Relaxed structures from a DFT study of Al on Nb's site in LiNbO3 (R3c)

They can include metastable forms and reference structures, such as a clean host or a free molecule. Learned potentials proposed many of the starting structures, and made any amorphous part.

A periodic cell (AlLi16Nb15O48, charge +4), relaxed in r2SCAN with forces of up to 0.36 eV/Å left:
80
Lattice="-5.1376 -8.8986 0 -10.2753 0 0 -5.1376 -2.9662 -9.2559" pbc="T T T"
Li -12.817 -7.391 -9.192
Li -7.807 -7.372 -9.237
Nb -17.74 -10.287 -8.853
Nb -15.444 -6.002 -8.57
Nb -10.323 -5.918 -8.568
Nb -12.86 -10.394 -8.473
O -14.571 -10.575 -7.652
O -9.276 -7.238 -7.682
O -11.975 -6.194 -7.656
O -14.731 -4.447 -7.686
O -9.722 -4.352 -7.651
O -17.383 -8.883 -7.629
O -12.149 -8.897 -7.561
O -14.446 -7.322 -7.634
O -6.832 -6.1 -7.624
O -12.011 -2.847 -7.61
O -6.742 -2.855 -7.548
O -9.446 -10.689 -7.244
Li -12.836 -4.569 -7.053
Li -15.462 -8.91 -6.895
Li -10.299 -8.682 -6.934
Li -7.882 -4.461 -6.95
Al -5.39 -3.451 -6.621
Nb -7.723 -7.376 -6.254
O -13.632 -2.022 -6.276
Nb -12.912 -7.423 -6.213
Nb -10.335 -2.919 -6.202
O -3.893 -2.983 -5.456
O -8.861 -8.772 -5.373
O -11.43 -4.269 -5.362
O -16.154 -10.294 -5.325
O -13.884 -8.776 -5.32
O -11.202 -7.679 -5.31
O -16.36 -7.594 -5.337
O -8.445 -5.886 -5.332
O -13.543 -5.837 -5.342
O -6.18 -4.336 -5.343
O -8.686 -3.151 -5.314
Li -10.308 -5.843 -4.766
Li -5.138 -5.907 -4.604
Li -7.952 -1.484 -4.469
Li -7.652 -10.208 -4.409
Nb -7.583 -4.42 -4.005
Nb -15.456 -8.847 -3.896
Nb -10.226 -8.725 -3.806
Nb -12.807 -4.549 -3.831
O -11.945 -9.123 -3.107
O -12.231 -2.896 -3.088
O -7.054 -2.87 -3.057
O -4.178 -1.35 -3.107
O -6.851 -9.069 -3.013
O -14.765 -7.32 -3.021
O -11.843 -5.866 -2.964
O -6.748 -5.803 -2.99
O -9.393 -4.588 -3.04
O -4.262 -4.629 -3.05
O -9.307 -1.305 -3.007
O -9.502 -7.306 -2.914
Li -12.892 -7.484 -2.5
Li -5.134 -2.954 -2.368
Li -10.32 -2.862 -2.411
Li -7.639 -7.438 -2.206
Nb -10.09 -5.717 -1.668
Nb -5.212 -5.911 -1.596
Nb -7.727 -1.502 -1.594
Nb -2.597 -1.5 -1.594
O -13.529 -8.81 -0.719
O -8.349 -8.839 -0.69
O -11.15 -7.308 -0.726
O -6.127 -7.285 -0.65
O -11.038 -4.428 -0.667
O -5.859 -4.371 -0.727
O -8.719 -2.861 -0.718
O -3.624 -2.835 -0.735
O -11.198 -1.726 -0.741
O -6.06 -1.628 -0.705
O -13.787 -6.121 -0.648
O -8.574 -6.071 -0.632
Li -15.436 -8.964 -0.3
Li -5.017 -0.063 0.001

A periodic cell (AlLi16Nb15O48, charge +1, atomic moments summing to 0.9 μB), relaxed in r2SCAN with forces of up to 0.23 eV/Å left:
80
Lattice="-5.1376 -8.8986 0 -10.2753 0 0 -5.1376 -2.9662 -9.2559" pbc="T T T"
Li -12.826 -7.398 -9.233
Li -7.739 -7.429 -9.233
Nb -15.415 -5.956 -8.556
Nb -10.279 -5.904 -8.56
Nb -18.076 -10.405 -8.538
Nb -12.854 -10.373 -8.518
O -9.453 -10.695 -7.654
O -14.549 -10.536 -7.659
O -17.361 -8.865 -7.654
O -14.418 -7.309 -7.663
O -9.286 -7.282 -7.682
O -11.947 -6.142 -7.659
O -6.807 -6.124 -7.651
O -11.885 -2.845 -7.694
O -12.131 -8.869 -7.619
O -14.697 -4.449 -7.646
O -9.63 -4.381 -7.646
O -6.743 -2.834 -7.614
Li -10.22 -8.884 -7.076
Li -12.832 -4.483 -6.964
Li -15.447 -8.89 -6.938
Li -7.764 -4.431 -6.924
Al -5.25 -3.198 -6.722
Nb -7.724 -7.417 -6.261
Nb -10.326 -2.904 -6.253
Nb -12.852 -7.415 -6.222
O -6.175 -4.305 -5.476
O -16.139 -10.284 -5.354
O -13.858 -8.775 -5.354
O -8.776 -8.808 -5.377
O -8.419 -5.88 -5.383
O -11.419 -4.243 -5.38
O -11.175 -7.69 -5.332
O -16.343 -7.58 -5.346
O -13.513 -5.86 -5.349
O -8.686 -3.13 -5.341
O -13.876 -2.98 -5.308
O -4.913 -2.468 -5.078
Li -5.142 -5.84 -4.687
Li -7.685 -10.313 -4.557
Li -10.278 -5.824 -4.647
Li -7.928 -1.491 -4.494
Nb -7.677 -4.448 -3.988
Nb -15.426 -8.841 -3.909
Nb -10.166 -8.785 -3.858
Nb -12.819 -4.472 -3.864
O -11.897 -9.165 -3.154
O -6.709 -5.798 -3.065
O -9.375 -4.657 -3.076
O -4.264 -4.606 -3.065
O -7.048 -2.897 -3.085
O -6.806 -9.058 -3.011
O -14.715 -7.338 -3.025
O -9.518 -7.324 -2.97
O -11.841 -5.834 -3.031
O -12.167 -2.91 -3.011
O -9.292 -1.332 -3.047
O -4.095 -1.284 -2.965
Li -5.133 -2.917 -2.474
Li -10.253 -2.956 -2.364
Li -12.818 -7.449 -2.296
Li -7.641 -7.383 -2.238
Nb -10.265 -5.884 -1.557
Nb -5.155 -5.89 -1.617
Nb -7.694 -1.501 -1.631
Nb -2.56 -1.474 -1.554
O -13.499 -8.819 -0.792
O -8.383 -8.825 -0.683
O -11.271 -7.257 -0.732
O -6.16 -7.256 -0.733
O -13.779 -6.105 -0.691
O -8.599 -6.075 -0.672
O -10.991 -4.356 -0.725
O -5.838 -4.366 -0.735
O -8.687 -2.846 -0.735
O -3.545 -2.842 -0.695
O -11.143 -1.637 -0.699
O -6.03 -1.646 -0.732
Li -15.399 -8.854 -0.236
Li -10.305 -8.86 0.001
